formula, symmetry, system, method, remark, lattice constant a [Å], lattice constant c [Å], density [g/cm³], mean distance to the nearest neighbour [Å], shortest distance from Cu to its first shell of neighbours [Å], longest distance from Cu to its first shell of neighbours [Å], experimental value
AsCuMn, #129, -1% biaxial strain in the (001) plane, PBEsol, not the ground state, 3.504, 6.427, 8.140, 2.405, 2.478, 2.506, "AsCuMn (P4/nmm): a = 3.82, c = 6.318 Å (film, X-ray diffraction)"